| Formula | Symmetry | Case | expt. | Method | Remark | Result |
|---|---|---|---|---|---|---|
| Sc4V2O9 | P-3c1 | (01-12) surface | - | r²SCAN | - | surface energy 1.27 J/m² |
| tetragonal dysprosium protactinium oxide DyPaO4 | #123 | - | - | r²SCAN | - | energy of formation -4.04 eV per atom |
| MgIrSb | F-43m | (331) surface | - | r²SCAN | - | surface energy 1.05 J/m² |
| Ca2CdP2 | Cmc21 | (001) surface | - | r²SCAN | may be polar | surface energy 0.84 J/m² |
| hexagonal ruthenium boride Ru2B3 | #194 | - | - | r²SCAN | - | net moment 0.00 μB per atom |
| AgMnInTe3 | Cm | - | - | r²SCAN | - | density 5.51 g/cm³; energy above competing phases 17 meV/atom; cohesive energy 2.98 eV/atom |
| SrCrO4 | P21/c | - | - | r²SCANh | - | static permittivity 8.9 |
| hexagonal intermetallic LiPt | #187 | - | - | r²SCAN | - | bulk modulus 126 GPa |
| tetragonal intermetallic Ag8Cd | #139 | - | - | r²SCAN | - | density 10.26 g/cm³; energy above competing phases 1 meV/atom; cohesive energy 2.69 eV/atom; states at Fermi level 0.29 per eV per atom |
| tetragonal intermetallic YScZn | #129 | wavelength: 633, thickness: 10 | - | PBEsol | - | yellowness b* 1; chroma C* 5; share of sunlight that a flat surface absorbs 41 %; transmittance of daylight through a film 10 nm thick 31 %; width of the hyperbolic range of photon energy 0.00 eV; contrast of the reflectance between polarisations at 633 nm 3 points |
| Mo2Si | I4/mcm | - | - | r²SCAN | - | bulk modulus 260 GPa |
| orthorhombic Co9Ge4H2(111) slab | #42 | - | - | r²SCAN | - | surface energy 1.27 J/m² |
| hexagonal tantalum manganese silicide TaMnSi | #189 | - | - | r²SCAN | - | shear modulus 112 GPa; Young's modulus 275 GPa |
| Sr5Bi2O2 | P4/mmm | - | - | r²SCAN+rVV10 | - | volume 28.5 Å³ per atom |
| alpha-Y2TiO5 | - | - | - | r²SCANh | - | energy of formation -3.77 eV per atom |
| orthorhombic iron boride Fe5B2 | #65 | - | - | r²SCAN | - | largest atomic moment 2.84 μB; magnetisation 2.09 T; size of the spin polarisation at Fermi level 9 %; lead of parallel spins over the best other order 32 meV per magnetic atom |
| orthorhombic Hf4SiN2 | #63 | - | - | r²SCAN | - | spin polarisation of the current, negative for the minority spin 0.00 %; lowest plasma frequency of any direction 2.06 eV; highest plasma frequency of any direction 3.57 eV; resistivity times mean free path 22.6 10⁻¹⁶ Ω m²; resistivity times mean free path, along the best axis 15.2 10⁻¹⁶ Ω m²; resistivity times mean free path, along the worst axis 38.2 10⁻¹⁶ Ω m² |
| monoclinic bismuth gallium selenide BiGaSe3 | #11 | - | - | r²SCAN+rVV10 | - | energy of formation -0.52 eV per atom |
| monoclinic cesium gallium sulfide CsGaS3 | #14 | - | band gap = 2.78 eV (powder, optical absorption edge) | DD-r²SCANH with spin-orbit coupling | - | calculated band gap 4.73 eV |
| chalcopyrite LiInTe2 | - | - | - | r²SCAN+rVV10 | - | lattice thermal conductivity in its best direction at 300 K by the Boltzmann equation in r2SCAN 5.30 W/(m K) |
| cubic intermetallic HfTiW4(110) slab | #216 | - | - | r²SCAN | - | surface energy 3.24 J/m² |
| Li3Fe5Cr10O24 | Cm | - | - | r²SCAN+U | - | net moment 0.31 μB per atom |
| trigonal Cr5S6 | - | - | - | r²SCAN | - | energy of formation -0.98 eV per atom |
| LiSnF3 | R3m | - | - | r²SCAN+rVV10 | - | density 4.70 g/cm³; energy above competing phases 15 meV/atom; cohesive energy 4.28 eV/atom |